compound & space group & case & experiment & theory & result \\
\hline
NbP & P-6m2 & on the lattice of WP & - & GGA-PBEsol & average distance from each atom to its closest neighbor 2.448 Å; average of the 6 shortest interatomic distances from the Nb site 2.448 Å \\
1T-SnSe2 & No. 164 & -1.2% (0001) biaxial strain & - & PET-OMAD-S+D3(BJ) (machine-learned potential) & minimum optical phonon frequency ω_min at the Γ point (imaginary modes negative) 141.0 cm^-1 \\
ordered NiGe0.25Si0.75 & No. 146 & - & - & MACE-MPA-0 (machine-learned potential) & atomic volume 11.7 Å³/atom \\
Hf4Co7Ge6 & No. 229 & - & - & LDA & DOS near EF (about ±0.4 eV) 0.462 states/eV per atom \\
ordered CdSe0.5Te0.5 & No. 160 & - & - & LDA & bulk modulus B0 50 GPa \\
PdAuBi8 & No. 21 & -1.5% [010] uniaxial strain & - & GGA-PBEsol & distance from Bi to its farthest first-shell neighbor 3.608 Å; average lateral strain 0.490 % \\
ilmenite-type ZnSnO3 & R-3 & - & optical gap = 3.7 eV (at an unstated temperature, by optical absorption) & HSE06 & calculated energy gap 3.27 eV \\
ordered Hf0.2Zr0.4Ti0.4N & No. 160 & under biaxial strain of +1.5% in the (0001) plane, other dimensions fixed & - & GGA-PBEsol & calculated energy gap 0.00 eV \\
Sr2SbVO6 & No. 123 & - & - & PET-OMat-S (machine-learned potential) & minimum optical phonon frequency ω_min at the Γ point (imaginary modes negative) 79.37 cm^-1 \\
Li2SiO3 & No. 36 & - & - & r²SCAN & calculated smallest valence-to-conduction band gap at the same k-point 6.375 eV \\
ordered Zn0.5Cd0.5CuF4 & No. 97 & - & - & GGA-PBE & magnetic moment 0.17 μB/atom \\
α-CsPbI3 & Pm-3m & - & - & PW91 & calculated smallest valence-to-conduction band gap at the same k-point 1.284 eV \\
Au & No. 225 & - & longitudinal speed of sound = 3240 m/s (293 K, hard drawn), transverse speed of sound = 1200 m/s (293 K, hard-drawn), Debye temperature = 165 K (compiled low-temperature limit) & SevenNet-0 (machine-learned potential) & polycrystalline longitudinal elastic wave velocity vl 2.840 km/s; isotropic aggregate VS 0.665 km/s; Debye characteristic temperature from elastic data 86.04 K \\
MgZn5O6 & No. 157 & +1% (10-10) biaxial strain & - & GGA-PBE & strain energy Es 1.319 meV atom⁻¹; ⟨σ∥⟩ (tension positive) 1.836 GPa \\
ordered Mg0.25Zn0.75O & No. 156 & under biaxial strain of +2% in the (0001) plane, other dimensions fixed & - & LDA & hole effective mass (harmonic mean over directions) 0.581 m₀; strain energy Es 9.405 meV atom⁻¹; ⟨σ∥⟩ (tension positive) 6.247 GPa \\
WMo2ReS8 & No. 8 & -1.5% [010] uniaxial strain & - & r²SCAN+D3(BJ) & atomic volume 17.7 Å³/atom \\